crystal; symmetry; case; functional; remark; theoretical energy gap [eV]; experiment
Si7Sn; Amm2; -; DFT (r2SCAN); -; 0.38; -
GaIn2O6Sc; P-6m2; -; hybrid DFT (HSE06); -; 3.26; -
ScInGa2O6; R3; -; RPBE; -; 2.77; -
HfO8Zr3; Pmm2; -; optB88-vdW; -; 4.16; -
MoO3 (molybdic anhydride); Cmcm; -; DFT (r2SCAN); -; 0.33; MoO3 (Pnma): optical gap 3.05 eV (approximate)
Y2Si2O7; P21/m; -2% uniaxial strain along [100]; DFT (PBEsol); -; 5.24; -
SnS (stannous sulfide); Pnma; under uniaxial strain of -1% in the [001] direction; GW (G0W0@PBE); -; 0.83; unstrained SnS (Pnma): band gap 1.01 eV (powder, diffuse reflectance spectroscopy)
Mo3NbTe8; P-6m2; -; rev-vdW-DF2; -; 0.00; -
rutile (titanium(IV) oxide); -; -; r²SCAN+rVV10; -; 2.14; band gap 3.0 eV (rutile, bulk)
BaO6SrTi2; Amm2; -; DFT (r2SCAN); -; 2.49; Ba0.5Sr0.5TiO3 (alloy, Pm-3m): optical gap 3.05 eV (film, spin-coated at 5500 rpm on Si(100), annealed 850 C, reflectance Tauc plot)
Al7Te10; R32; -0.5% biaxial strain in the (10-10) plane; HSE06@PBE; doubtful: the k-points may have missed a band edge, or a crossing of bands; 2.20; -
LaRu3Si2; P6/mmm; +2.4% biaxial strain in the (0001) plane; DFT (PBEsol); -; 0.00; unstrained LaRu3Si2 (phase not stated): band gap 0 eV (a metal, no gap)